First-principles data

With HSE06, we obtain for a strontium atom occupying a vanadium lattice site in VPt3 [Pm-3m, cubic] (1 of 8 replaced) a near-Fermi-level density of states (DOS, window half-width ≈ 0.4 eV) of 0.532 states/eV per atom, a spin polarization near EF of 44.11 % and a maximum local spin moment of 1.869 μ_B.
With HSE06, we obtain for a molybdenum atom occupying a vanadium lattice site (next to 8 V) in V7Co [Im-3m, cubic] (1 of 28 replaced) a near-Fermi-level density of states (DOS, window half-width ≈ 0.4 eV) of 0.852 states/eV per atom.
With WC, we obtain for scheelite-type KRuO4 a near-Fermi-level density of states (DOS, window half-width ≈ 0.4 eV) of 0.584 states/eV per atom, a spin polarization near EF of 44.05 % and a maximum local spin moment of 0.488 μ_B. When it is measured, the ordered moment is 0.57 μB (for Ru, 3.5 K, neutron powder diffraction).
With PBEsol, we obtain for a neutral carbon vacancy (next to 1 Si and 3 Ti) in WTiSi3C5 [P3m1, trigonal] (40 atoms per supercell) a near-Fermi-level density of states (DOS, window half-width ≈ 0.4 eV) of 0.345 states/eV per atom.